Formula & Space group & Case & Functional & Remark & Highest optical phonon frequency at Γ [1/cm] & experimental value \\
\hline
AgAlO2 & P63/mmc & +2% uniaxial strain along [0001] & DFT (PBEsol) & without LO-TO splitting & 766 & unstrained AgAlO2 (3-layer polytype, R-3m): highest zone-centre phonon 711 cm⁻¹ (powder, Raman) \\
tetragonal ZnAgCaSi$_2$ & I$\bar{4}$m2, no. 119 & +3% (001) biaxial strain, out-of-plane dimension fixed & HSEsol & without LO-TO splitting & 449 & - \\
tetragonal Ga$_2$Te$_5$ & I4/m, no. 87 & under uniaxial strain of +2.25% in the [100] direction & r2SCAN meta-GGA & without LO-TO splitting & 233 & - \\
tetragonal Cr$_3$V$_2$ & I4/mmm, no. 139 & biaxial ε$_∥$ = -0.5%, (110) plane & DFT (PBEsol) & without LO-TO splitting & 342 & - \\
rhombohedral Zn$_4$CdSe$_2$Te$_3$ & R3m, no. 160 & - & DFT (PBEsol) & without LO-TO splitting & 228 & - \\
tetragonal Al$_5$NbTi$_2$ & I4/mmm, no. 139 & - & PET-OMAD-S (machine-learned potential) & without LO-TO splitting & 331 & - \\
rhombohedral GaCuNiLa & R3m, no. 160 & under uniaxial strain of -1.5% in the [1$\bar{1}$00] direction & MACE-MPA-0 (machine-learned potential) & without LO-TO splitting & 211 & - \\
Ba3SrNb2O9 & P-3m1 & -3% biaxial strain in the (10-10) plane & r2SCAN meta-GGA & without LO-TO splitting & 854 & - \\
rhombohedral BeCd$_4$Te$_5$ & R3m, no. 160 & under uniaxial strain of +2% in the [0001] direction & r2SCAN meta-GGA & without LO-TO splitting & 450 & - \\
Mn8B3C & P422 & - & MACE-MPA-0 (machine-learned potential) & without LO-TO splitting & 458 & - \\
C40 CrSi2 & P6222 & -3.6% uniaxial strain along [0001] & DFT (PBEsol) & without LO-TO splitting & 516 & unstrained CrSi2 (P6422): highest zone-centre phonon 456 cm⁻¹ (single crystal, 295 K, circularly polarised Raman) \\
Na3HF2 & Immm & - & SevenNet-0 (machine-learned potential) & without LO-TO splitting & 818 & - \\
orthorhombic Zn$_2$BeS$_3$ & Imm2, no. 44 & - & r2SCAN meta-GGA & without LO-TO splitting & 535 & - \\
orthorhombic Hg$_4$SSe$_2$Te & Pmm2, no. 25 & with the lattice vectors of Cd$_4$SSe$_2$Te & Stillinger-Weber (force field) & without LO-TO splitting & 335 & - \\
trigonal Ru$_3$As$_2$ & P$\bar{3}$m1, no. 164 & - & DFT (PBEsol) & without LO-TO splitting & 297 & - \\
rhombohedral Al$_3$GaInSb$_5$ & R3m, no. 160 & - & r2SCAN meta-GGA & without LO-TO splitting & 327 & - \\